Q: What does MACE-MPA-0 (machine-learned potential) give for Zn7CuO8 (P4/mmm)?
A: The cell volume per atom is 10.1 Å3/atom.

Task: estimate the MACE-MPA-0 (machine-learned potential) result for tetragonal Sc3Ru2Ga (P4/mmm) (biaxially strained by +2% in the (001) plane).
Answer: strain energy per atom 9.338 meV per atom and mean in-plane normal stress in the tension-positive convention 4.212 GPa

Task: estimate the GAM result for CeCo3B2 (P6/mmm) (+3% biaxial strain in the (0001) plane, other dimensions held).
Answer: density of states within about 0.2 eV of the Fermi energy 0.884 states/eV per atom, strain energy per atom 26.94 meV per atom and mean in-plane normal stress in the tension-positive convention 12.63 GPa

Task: estimate the WC result for IrCuAl2 (Cmme).
Answer: density of states within about 0.2 eV of the Fermi energy 0.082 states/eV per atom

Q: What does PET-MAD-S 1.6 (machine-learned potential) give for monoclinic Mg2Ge2P3As (C2)?
A: The lowest q = 0 optical phonon frequency ν_opt (minus sign if imaginary) is 101.1 cm-1.

Task: estimate the N12 result for Mg2LaTaO6 (R-3) (+3% uniaxial strain along [11-20], other dimensions held).
Answer: calculated direct gap Eg,dir 4.072 eV

Task: estimate the r²SCAN result for orthorhombic Gd3Cd7 (Cmmm).
Answer: cell volume per atom 23.9 Å3/atom

Task: estimate the optB88-vdW result for tetragonal WGe2 (I4/mmm) (biaxially strained by +3.6% in the (001) plane, cell otherwise fixed).
Answer: density of states within about 0.2 eV of the Fermi energy 0.360 states/eV per atom, ⟨vF⟩ 3.918 10⁵ m/s, strain energy per atom 45.10 meV per atom and mean in-plane normal stress in the tension-positive convention 11.38 GPa

Q: What does HSEsol give for TiCrP (P-62m) (+2.4% biaxial strain in the (0001) plane)?
A: The cell volume per atom is 12.5 Å3/atom.
In the lab, unstrained TiCrP (P-62m) shows a volume of 12.96 Å³/atom (diffraction).

Q: What does TM give for tetragonal SrZrSb (I4/mmm) (biaxially strained by +3.6% in the (001) plane, cell otherwise fixed)?
A: The density of states within about 0.2 eV of the Fermi energy is 1.026 states/eV per atom, the strain energy per atom is 26.70 meV per atom and the mean in-plane normal stress in the tension-positive convention is 3.879 GPa.

Task: estimate the GGA-PBEsol result for rhombohedral ScCuSO (R3m).
Answer: bulk modulus B0 103 GPa

Q: What does SevenNet-l3i5 (machine-learned potential) give for orthorhombic Ag2Se (Cmcm) (remark: doubtful: it relaxed to a cell whose proportions differ from the given one's by over 8%)?
A: The cell volume per atom is 25.1 Å3/atom.
Experiment gives Ag2Se (P212121) a volume of 19.80 Å³/atom (diffraction).

Task: estimate the HSE06+D3(BJ) result for RuO4 (C2/c) (-3% biaxial strain in the (100) plane, other dimensions held).
Answer: electron effective mass m* 2.10 mₑ

Q: What does r2SCAN+D3(BJ) give for Hf5S2Se6Te2 (P3m1)?
A: The unit-cell parameter a is 3.756 Å, the lattice parameter c is 31.35 Å, the mass density is 7.308 g/cm^3, the mean nearest-neighbor separation is 2.656 Å, the shortest Te–X distance (X in the first shell) is 2.865 Å and the longest center-to-vertex distance in the Te coordination polyhedron is 2.875 Å.

Q: What does GGA-PBEsol give for tetragonal CrNb2CN2 (I4/mmm)?
A: The bulk modulus B0 is 266 GPa.

Task: estimate the vdW-DF3-opt2 result for Sr2Ti2O5 (P4/mmm).
Answer: cell volume per atom 13.0 Å3/atom